crystal, space group, system, functional, result, experiment
monoclinic Pb₃S₂Se, C2/c, -, DFT (r2SCAN), atomic volume 27.6 A^3/atom, -
MgFeCu2N, P4/mmm, -, TM, computed energy band gap 0.00 eV, -
monoclinic C₅H₄N₂Se₂, P2₁/m, biaxially strained by +1% in the (010) plane, r2SCAN+D3(BJ), largest H–ligand distance in the first coordination shell 1.085 Å; ε_⊥ (normal to the (010) plane) -0.368 %, -
tetragonal TaV₇, I4/mmm, P = 4 GPa, DFT-PBEsol, atomic volume 13.3 A^3/atom, -
orthorhombic CdZnSnO₄, Pmma, -3% axial strain along [001] at fixed cross-section, HSE06@PBE, computed lowest direct bandgap 2.197 eV, -
trigonal SrRuTeO₆, P312, -, MACE-MPA-0+D3(BJ) (machine-learned potential), C44 36.77 GPa; Poisson's ratio ν_H in the Hill approximation 0.307; polycrystalline P-wave velocity 5.125 km/s; transverse sound velocity v_t of the polycrystalline aggregate 2.706 km/s; θ_D from elastic constants 369.9 K, -
rhombohedral Ga₃Al₅P₇As, R3m, -, DFT-PBEsol, atomic volume 20.6 A^3/atom, -
tetragonal B₇N₄P₃, I4̄m2, under uniaxial strain of +1% in the [100] direction, hybrid DFT (HSE06), computed energy band gap 1.54 eV, -
orthorhombic Au₂Cu₃NiSn₂, Amm2, -, DFT (r2SCAN), density of states N(E) averaged over approximately E_F ± 0.2 eV 0.386 states/eV per atom; G_H 23.71 GPa; Young's modulus E in the Hill approximation 66.71 GPa; Poisson's ratio ν_H in the Hill approximation 0.407; polycrystalline P-wave velocity 3.594 km/s; transverse sound velocity v_t of the polycrystalline aggregate 1.426 km/s, -
tetragonal V₇Cu, I4/mmm, -, MACE-MPA-0 (machine-learned potential), C44 42.66 GPa; Poisson's ratio ν_H in the Hill approximation 0.367; polycrystalline P-wave velocity 5.738 km/s; transverse sound velocity v_t of the polycrystalline aggregate 2.631 km/s; θ_D from elastic constants 374.5 K, -
tetragonal Mo₄CrMn₃, P4/mmm, biaxially strained by +3% in the (001) plane, DFT-PBEsol, total magnetic moment per atom 0.28 μ_B/atom, -
trigonal Cs₃ClBr₂, P3̄m1, -, DFT-PBEsol, atomic volume 44.6 A^3/atom, -
orthorhombic Nb₄Al, Fmmm, under uniaxial strain of +0.75% in the [001] direction, DFT (r2SCAN), length of lattice vector a 3.396 Å; b-axis lattice constant 4.431 Å; unit-cell parameter c 23.36 Å; calculated density 7.532 g cm⁻³; mean nearest-neighbor separation 2.791 Å; smallest first-neighbour distance of niobium 2.791 Å, -
Mg2Al2Se5, P-3m1, -, GLLB-SC, reciprocal of the direction-averaged inverse hole effective mass 0.746 m0, -
orthorhombic CsHg₂InTe₄, I222, -, DFT-PBEsol, K_0 14 GPa, -
monoclinic niobium ditelluride, -, biaxially strained by +1.5% in the (010) plane, DFT-PBEsol, atomic volume 25.6 A^3/atom, unstrained NbTe2 (C2/m): volume = 26.20 Å³/atom (diffraction)